Simulation summary

SevenNet-0 (machine-learned potential) predicts that Ga2AlSb3 (gallium aluminum antimonide) (P3m1) has a shear modulus (Hill average) of 16.59 GPa, a Young's modulus (Hill average) of 44.21 GPa, an elastic constant C11 of 67.33 GPa, an elastic constant C12 of 33.16 GPa, an elastic constant C13 of 31.14 GPa and an elastic constant C33 of 69.34 GPa.
DFT-PBE predicts that Ti3W9Al4 (C2) (+1.6% biaxial strain in the (001) plane) has a lattice constant a of 7.197 Å, a lattice constant b of 7.217 Å, a lattice constant c of 9.905 Å, a density of 12.30 g/cm³, a mean distance to the nearest neighbour of 2.575 Å and a shortest distance from Ti to its first shell of neighbours of 2.441 Å.
DFT-PBE predicts that LuTe2 (lutetium telluride) (P4/nmm) has a density of states within about 0.2 eV of the Fermi level of 0.167 states/eV per atom.
DFT-PBE predicts that AuScAg2 intermetallic (Fm-3m) has a density of states within about 0.2 eV of the Fermi level of 0.687 states/eV per atom, a mean Fermi velocity of 5.241 10⁵ m/s, an elastic constant C11 of 92.21 GPa, an elastic constant C12 of 104.3 GPa and an elastic constant C44 of 61.05 GPa.
PBE+D3(BJ) predicts that In3GaSe3S (P3m1) has a hole mass (harmonic mean over directions) of 0.168 m_e.
MACE-MPA-0 (machine-learned potential) gives TiOHCl (Pmm2) (biaxially strained by -0.8% in the (001) plane) an energy relative to the unstrained cell of 0.640 meV/atom and a mean in-plane stress, positive in tension of -1.028 GPa.
DFT-PBE predicts that ZnTlAlO4 (R3m) has an elastic constant C33 of 244.5 GPa, an elastic constant C44 of 49.77 GPa, a Poisson's ratio (Hill average) of 0.348, a longitudinal speed of sound in a polycrystal of 5.539 km/s, a transverse speed of sound in a polycrystal of 2.674 km/s and an elastic Debye temperature of 388.8 K.
PBE+U predicts that EuSb2Nb2O9 (Cmc21) has a volume of 14.7 Å³ per atom.
DFT-PBEsol gives zinc metastannate (C2/m) ([010] axis strained uniaxially by +2.4%) a calculated band gap of 0.74 eV. Experimentally, ZnSnO3 (phase not stated) has a band gap of 3.5 eV (1e+20 carriers per cm³).
DFT-PBEsol predicts that Al2GaPAs2 (P3m1) has a lowest optical phonon at the zone centre (negative if imaginary) of 61.07 cm⁻¹, a mean electronic relative permittivity of 10.25 and a long-wavelength refractive index (mean over directions) of 3.202.
revPBE gives BiAuTeSe (R3m) a density of states within about 0.2 eV of the Fermi level of 0.275 states/eV per atom and a mean Fermi velocity of 6.372 10⁵ m/s.
DFT (LDA) gives HgCd2STe2 (Imm2) (+1.6% strain along the [001] axis, no transverse cell relaxation) an energy relative to the unstrained cell of 1.418 meV/atom and a uniaxial stress, positive in tension of 0.933 GPa.
SevenNet-l3i5 (machine-learned potential) predicts that La3TiO6 (lanthanum titanium oxide) (P-62m) has a bulk modulus of 85 GPa.
DFT-PBEsol gives K2NiF4-type strontium orthostannate (I4/mmm) (biaxially strained by +1.6% in the (110) plane) (remark: doubtful) a hole mass (harmonic mean over directions) of 1.362 m_e.
DFT-PBE predicts that HfTaNbN3 (hafnium tantalum niobium nitride) (Imm2) ([001] axis strained uniaxially by +3.6%) has a longest distance from N to its first shell of neighbours of 2.456 Å and a mean transverse strain of -0.971 %.
GW (G0W0@PBEsol) gives potassium telluride (Fm-3m) a calculated smallest direct gap of 3.549 eV.
DFT (LDA) gives ordered AlSe0.5S0.5 (P-6m2) (remark: without LO-TO splitting) a highest zone-center phonon of 486 cm⁻¹.
PET-OMAD-S (machine-learned potential) predicts that Cu2AuAsSe3S (Cm) ([001] axis strained uniaxially by +3%) has a volume of 21.5 Å³ per atom.
DFT-PBE predicts that a sheet of SnPt2S6 has an ionization energy of 6.41 eV.
DFT-PBEsol predicts that hcp Co (P63/mmc) (+3.6% biaxial strain in the (0001) plane) has a density of states within about 0.2 eV of the Fermi level of 0.882 states/eV per atom, a spin polarisation near the Fermi level of -62.81 %, a largest spin moment on one atom of 1.618 μB, an energy relative to the unstrained cell of 37.91 meV/atom and a mean in-plane stress, positive in tension of 15.30 GPa. Experimentally, unstrained Co (P63/mmc) has an ordered moment of 1.71 μB (powder, for Co).
DFT-PBE gives SnSiO4 (Ima2) a volume of 24.0 Å³ per atom.
DFT-PBEsol predicts that InCu2 intermetallic (P6/mmm) has a resistivity times mean free path, ρλ (in the basal plane) of 10.57 10⁻¹⁶ Ω m² and a resistivity times mean free path, ρλ (along c) of 10.73 10⁻¹⁶ Ω m².
optB88-vdW predicts that Ga3AlB4N4P4 (P-6m2) (biaxially strained by +3% in the (0001) plane) has a calculated band gap of 0.29 eV.
SevenNet-0 (machine-learned potential) predicts that AgCuPdSn intermetallic (Pm) has a volume of 16.7 Å³ per atom.